Computed values

We ran r²SCAN on the (211) surface of Cu3Au-type TiPt₃ and found that its work function is 4.89 eV. As measured, TiPt3 (Pm-3m) has a work function of 5.02 eV (single crystal, (111) face, ultraviolet photoelectron spectroscopy). We ran r²SCAN on the (0001) surface of hexagonal Nb₅Ge₃B (space group P6₃/mcm, no. 193) and found that its work function is 3.56 eV. We ran r²SCAN on the (311) surface of monoclinic Pd₅Au₅In₂ (space group C2/m, no. 12) and found that its work function is 4.87 eV. When the (01-18) surface of rhombohedral MnNi₄Ga₃ (space group R-3m, no. 166) is calculated with r²SCAN, the work function is 4.75 eV. We ran r²SCAN on the (110) surface of CeRu2B2 (space group Fddd) and found that its work function is 4.26 eV. When the (221) surface of monoclinic Fe₇Co₄Ga (space group C2/m, no. 12) is calculated with r²SCAN, the work function is 4.84 eV. We ran r²SCAN on the (123) surface of orthorhombic Lu₃Os₂Ga₉ (space group Immm, no. 71) and found that its work function is 4.21 eV. We ran r²SCAN on the (001) surface of Sc5TlGa2 (space group I4/mcm) and found that its work function is 4.24 eV. When the (010) surface of orthorhombic Y₅InTe₄ (space group Immm, no. 71) is calculated with r2SCAN+rVV10, the work function is 3.35 eV. When the (103) surface of tetragonal Ba₂MnZn₂As₂O₂ (space group I4/mmm, no. 139) is calculated with r²SCAN, the work function is 2.00 eV. We ran r²SCAN on the (11-22) surface of Y5Sn3 (space group P63/mcm) and found that its work function is 3.54 eV. We ran r²SCAN on the (301) surface of Hf2TcGa2 (space group P4/mbm) and found that its work function is 4.16 eV. We ran r2SCAN+rVV10 on the (100) surface of cubic MgNi₂ (space group Fd-3m, no. 227) and found that its work function is 4.12 eV. When the (10-12) surface of hexagonal Hf₂Fe₃Si (space group P6₃/mmc, no. 194) is calculated with r²SCAN, the work function is 3.56 eV. When the (131) surface of orthorhombic La₂Sn₅ (space group Cmmm, no. 65) is calculated with r²SCAN, the work function is 3.66 eV. When the (411) surface of cubic Ni₃Al₁₅Ge₄ (space group Im-3m, no. 229) (spin polarisation off) is calculated with r²SCAN, the work function is 4.19 eV. When the (001) surface of orthorhombic Sr₃Ni₂Al₉ (space group Immm, no. 71) (spin polarisation off) is calculated with r2SCAN+rVV10, the work function is 2.95 eV. We ran GGA-PBEsol on the (011) surface of orthorhombic ThRu₂B₂ (space group Fddd, no. 70) and found that its work function is 3.15 eV. We ran r2SCAN+rVV10 on the (100) surface of tetragonal ZrTaC₂ (space group I4₁/amd, no. 141) and found that its work function is 3.32 eV. When the (110) surface of tetragonal Zr₃Sb (space group I-4, no. 82) is calculated with r²SCAN, the work function is 3.40 eV. When the (210) surface of tetragonal Mn₂Ga₅ (space group P4/mbm, no. 127) is calculated with r²SCAN, the work function is 4.40 eV. We ran r²SCAN on the (310) surface of cubic W₃Al (space group Pm-3n, no. 223) and found that its work function is 4.53 eV. We ran r²SCAN on the (0001) surface of hexagonal Co₃GaGe₂ (space group P6/mmm, no. 191) and found that its work function is 4.84 eV. We ran r2SCAN+rVV10 on the (101) surface of orthorhombic CaAu (space group Cmcm, no. 63) and found that its work function is 3.04 eV. We ran r²SCAN on the (10-10) surface of Ta₂GaC MAX phase and found that its work function is 3.99 eV. When the (10-10) surface of hexagonal Hf₆FeGa₂ (space group P-62m, no. 189) (spin polarisation off) is calculated with GGA-PBEsol, the work function is 4.16 eV. We ran GGA-PBEsol on the (110) surface of orthorhombic Pt₃Ge₂ (space group Cmcm, no. 63) and found that its work function is 4.77 eV. When the (01-15) surface of rhombohedral Sc₄GeS₂ (space group R-3m, no. 166) is calculated with r²SCAN, the work function is 3.64 eV. We ran r²SCAN on the (111) surface of orthorhombic GdCo₂Ni₂B (space group Cmmm, no. 65) and found that its work function is 3.68 eV. When the (110) surface of D022 TaGa₃ is calculated with r²SCAN, the work function is 4.00 eV. When the (01-18) surface of rhombohedral La₄Bi₃Te (space group R-3m, no. 166) is calculated with r2SCAN+rVV10, the work function is 3.32 eV. When the (301) surface of Ni2ZnP (space group Pnma) (no spin) is calculated with r²SCAN, the work function is 4.68 eV.